formula, symmetry, system, method, remark, result, lab value
Be2MnCo, "Fm-3m, cubic", "Al substituting for Co (Al_Co), 1 in 8", PBEsol, -, electronic DOS in a window of about ±0.4 eV centered on the Fermi energy 0.444 states/eV per atom; spin polarisation in the vicinity of the Fermi level -43.76 %; M_tot per cell 23.69 μB; largest single-site spin moment (m_max) 2.426 μB, -
HfZrSeS5, "Pm, monoclinic", "ultrathin sheet, 1 layer", PBE+D3(BJ), doubtful, ionization energy 5.63 eV, -
KLaTi2O6(1 0 0) slab, "I-42m, tetragonal", 8.2 Å film, r²SCAN, -, surface energy σ 1.09 J/m², -
In3GaSe4, "Pm, monoclinic", -, PBE+D3(BJ), -, crystallographic density Dx 5.412 g/cm^3; average nearest-neighbor distance ⟨dNN⟩ 2.587 Å; lattice parameter a 6.882 Å; lattice parameter b 3.967 Å; cell length c 8.519 Å; conventional unit cell angle β 105.6 degrees, -
ZrB12, Fm-3m, -, PBEsol, -, average volume per atom 7.7 Å3/atom, "volume = 7.82 Å³/atom (293 K, diffraction)"
copper, -, "(111)-oriented film, about 10 Å thick", LDA, -, electronic DOS in a window of about ±0.2 eV centered on the Fermi energy 0.294 states/eV per atom, -
orthorhombic germanium monosulfide, "Pnma, orthorhombic", "ultrathin sheet, 1 layer", HSE06@PBE, -, electron affinity χ 3.05 eV, GeS (Pnma): electron affinity = 4.11 eV (photoemission ionisation energy minus band gap)
R8 Si, R-3, "Ga substituting for Si (site 1 of 2), 1 in 32", PBEsol, -, ΔE_sub 0.47 eV, -
löllingite (iron diarsenide), -, "neutral Ar in an interstitial position (Ar_i), 24-atom cell, Fe-rich", PET-OMat-S (machine-learned potential), -, ΔEf 7.78 eV, -
CuAlSSe, "Cm, monoclinic", "Sb substituting for Se (Sb_Se), under -2.25% of biaxial strain in the (11-20) plane (on the ordered crystal's own axes), 1 in 9", PBE, -, lattice parameter a 6.573 Å; lattice parameter b 3.958 Å; cell length c 6.650 Å; average distance from the dopant site to its 4 nearest neighbors 2.581 Å; per-atom volume change ΔV/V0 0.567 %, -
rhombohedral bismuth selenide, -, "ultrathin sheet, 1 layer", HSE06@PBE, -, ionization energy 6.27 eV, -
Ga6P3Sb2As, C2, -, PBE, -, "speed of sound (longitudinal, polycrystalline) 4.888 km s⁻¹; vt (polycrystal) 2.890 km s⁻¹; Debye temperature from elastic constants 329.9 K", -
MgHgZnTe3, "P3m1, trigonal", -, r²SCAN, -, electron effective mass m* 0.08 m0, -
Sn2SiC(11-20) slab, "R3m, rhombohedral", 5.8 Å film, PET-OMat-S (machine-learned potential), -, surface energy σ 0.61 J/m², -
Nb3S4, "P63/m, hexagonal", "neutral C in an interstitial position (C_i), 28-atom cell", GFN1-xTB (tight binding), -, electronic DOS in a window of about ±0.4 eV centered on the Fermi energy 0.733 states/eV per atom, -
HfTiSi2, Pmc21, "Zr substituting for Ti, 25% Zr", rev-vdW-DF2, -, electronic DOS in a window of about ±0.4 eV centered on the Fermi energy 0.356 states/eV per atom, -